First-principles data

| crystal | symmetry | case | theory | remark | result | experiment |
|---|---|---|---|---|---|---|
| MgCN2 | R-3m | neutral Mg vacancy, 32-atom cell | DFT-LDA | doubtful: the moment doesn't fit the electron count, so bands are partly filled on this k-mesh | theoretical largest Eg near the Fermi energy 3.678 eV; theoretical electronic gap between occupied and empty levels 0.000 eV | - |
| HfZrSe4 | C2/m, #12 | freestanding sheet, 1-layer slab | PBE+D3(BJ) | - | E_vac − E_VBM 5.49 eV | - |
| In4TeSeS2 | Cm, #8 | freestanding sheet, 2 ML | r²SCAN+D3(BJ) | doubtful | electron affinity χ 4.14 eV | - |
| (11-20)-oriented MgZn3S2Se2 surface | P3m1, #156 | thickness t = 3.9 Å | MACE-MPA-0 (machine-learned potential) | - | surface energy per unit area 0.25 J m⁻² | - |
| Ge5SiN8 | F-43m, #216 | neutral V_{Ge} defect (4-fold site), 28-atom simulation cell, with respect to the elemental phases | DFT (PBEsol) | - | formation enthalpy 8.53 eV | - |
| SiH | P-3m1 | sheet, 1 layer | HSE06@PBE | - | theoretical bandgap energy 2.92 eV | - |
| C54 TiSi2 | - | - | DFT (PBEsol) | - | volume per atom 13.8 Å^3/atom | volume = 14.14 Å³/atom (diffraction) |
| GaAl2NAs2 | Imm2 | (100) surface, 5.7 Å film | DFT-LDA | doubtful: it includes the strain energy of another functional's geometry | surface energy per unit area 0.91 J m⁻² | - |
| NaLaO2 | I4_1/amd, #141 | - | DFT (PBE) | - | GH 36.72 GPa; aggregate Young's modulus Y (VRH) 96.06 GPa; elastic tensor component C11 153.5 GPa; elastic tensor component C12 84.90 GPa; elastic tensor component C13 61.85 GPa; elastic tensor component C33 82.62 GPa | - |
| 1T-Sc2CCl2 | - | - | r2SCAN meta-GGA | - | theoretical bandgap energy 1.12 eV | - |
| macedonite (PbTiO3) | - | neutral V_{Pb} defect, (001)-oriented, in-plane biaxial strain of +2%, supercell size 40 atoms | DFT (PBEsol) | - | avg. 1NN radial relaxation around the defect (+ outward, − inward) 0.088 Å; maximum displacement of a host atom from its unrelaxed position 0.157 Å | - |
| CoCuInSb | Pmn21 | - | r2SCAN meta-GGA | - | density of states N(E) averaged over approximately EF ± 0.4 eV 0.538 states/eV per atom | - |
| (10-10)-oriented TiPdGe surface | P-62m, #189 | thickness t = 15.4 Å | DFT (PBE) | - | workfunction 4.41 eV | - |
| MoRuAl4 | Cmmm, #65 | Pb_{Al} defect (next to 9 Al, 2 Mo and 3 Ru), 1 out of 24 | RPBE | - | density of states N(E) averaged over approximately EF ± 0.4 eV 0.794 states/eV per atom | - |
| (11-20)-oriented CaAgGaSb2 surface | P3m1, #156 | thickness t = 9.1 Å | PET-OMAD-S (machine-learned potential) | - | surface energy per unit area 0.45 J m⁻² | - |
| TiNbSi4 | Amm2, #38 | - | r²SCAN+rVV10 | - | theoretical bandgap energy 0.00 eV | - |
| PbSn3O4 | P4mm, #99 | freestanding sheet, 1-layer slab | DFT-LDA | - | theoretical Eg^dir 2.765 eV | - |
| InGaSeTe | R3m, #160 | freestanding sheet, 3 ML | PBE+D3(BJ) | doubtful | E_vac − E_VBM 5.51 eV | - |
| (11-20)-oriented PbCdSnTe3 surface | P3m1, #156 | thickness t = 8.8 Å | PET-MAD-S 1.6 (machine-learned potential) | - | surface energy per unit area 0.17 J m⁻² | - |
| CdZn4S4Se | Imm2, #44 | neutral V_{Zn} defect (site 2 of 4), 30-atom supercell | DFT (PBE) | - | avg. 1NN radial relaxation around the defect (+ outward, − inward) 0.020 Å; maximum displacement of a host atom from its unrelaxed position 0.122 Å | - |
| (001)-oriented B1 ZnO surface | - | thickness t = 10.7 Å | WC | doubtful: it includes the strain energy of another functional's geometry | surface energy per unit area 0.78 J m⁻² | - |
| ZrHf3O8 | P-4m2, #115 | Nb_{Hf} defect (site 1 of 2), 1 out of 6 | DFT (PBE) | - | unit-cell parameter a 4.012 Å; c-axis length 10.57 Å; average distance from the dopant site to its 6 nearest neighbors 2.066 Å; relative variation of the volume per atom -0.557 % | - |
| Mo2S3Se | Pmn2_1, #31 | neutral V_{S} defect (site 2 of 3), 24-atom supercell | GFN1-xTB (tight binding) | doubtful: it relaxed to a cell whose proportions differ from the given one's by over 8% | theoretical largest Eg near the Fermi energy 0.311 eV; theoretical electronic gap between occupied and empty levels 0.311 eV | Mo2S3Se (alloy, P63/mmc): optical gap = 1.79 eV (1 layer, photoluminescence) |
| CsMnSb | P4/nmm, #129 | Bi_{Sb} defect, 1 out of 8 | HSE06 hybrid DFT | - | theoretical largest Eg near the Fermi energy 1.396 eV; theoretical electronic gap between occupied and empty levels 1.396 eV; total magnetic moment per cell 0.000 μ_B; highest spin moment of any atom 4.331 μ_B | - |